DFT results

We ran DFT (r2SCAN) on a 2D form of MoWO6 in Pmn21, #31 (1 layer) and found that its electron effective mass is 0.52 m_e.
When the (11-20) surface of NbAlN2 in P-3m1 (4.3 Å film) is calculated with DFT-LDA, the mean distance to the nearest neighbour is 1.967 Å, the distance between the film's outermost nuclei is 3.094 Å and the shortest distance between two atoms is 1.891 Å.
When GaInTe2 in R-3m, #166 is calculated with PET-MAD-S 1.6 (machine-learned potential), the volume is 27.7 Å³/atom.
We ran rev-vdW-DF2 on AlCuPBr in R3m, #160 and found that its calculated band gap is 0.00 eV.
When a sheet of As in Cmce (2 layers) is calculated with r2SCAN+D3(BJ), the mean distance to the nearest neighbour is 2.469 Å, the height between the outermost atoms is 7.917 Å and the mean spacing of the layers is 5.540 Å.
We ran PW91 on the (001) facet of Pt4Ir in I4/m, #87 (3.9 Å film) and found that its work function is 5.84 eV.
We ran DFT (r2SCAN) on hcp Li in P63/mmc and found that its volume is 21.1 Å³/atom. Measurements on it find a volume of 21.34 Å³/atom (78 K, diffraction).
When the (001) facet of Ga2Ni3Sb2 in C2/m, #12 (15.4 Å film) is calculated with DFT (PBE), the surface energy is 0.56 J/m2.